DFT results

1. tetragonal Bi2NiU [P4/nmm, #129]: DFT-HSE06 (remark: not the ground state) net moment 0.58 μB per atom
2. CH6BF4N3 [R3m], at 3 GPa: r²SCAN+D3(BJ) calculated band gap 6.17 eV [experiment: CH6BF4N3 (R3m) at ambient pressure: optical gap 6.42 eV (UV transmission cut-off edge)]
3. trigonal CsScTe2O8 [P-3m1, #164]: DFT-HSE06 (remark: doubtful) hole mass (harmonic mean over directions) 3.250 m_e
4. tetragonal ordered TiMnCoGa0.5Al0.5 [P-4m2, #115]: DFT-HSE06 net moment 1.22 μB per atom
5. TiTaNiGa5 [P4/mmm]: DFT-PBEsol (remark: without LO-TO splitting) top optical phonon 307 cm⁻¹
6. monoclinic ordered Na0.5Li0.5RuS3 [C2, #5]: MACE-MPA-0 (machine-learned potential) lowest optical phonon at the zone centre (negative if imaginary) -49.67 cm⁻¹
7. YPt5As [P4/mmm]: DFT-r2SCAN energy of formation -0.79 eV per atom
8. tetragonal TiCo2Ce2GeH2 [P4mm, #99]: RPA@r²SCAN (remark: doubtful: it includes the strain energy of another functional's geometry) energy of formation -0.33 eV per atom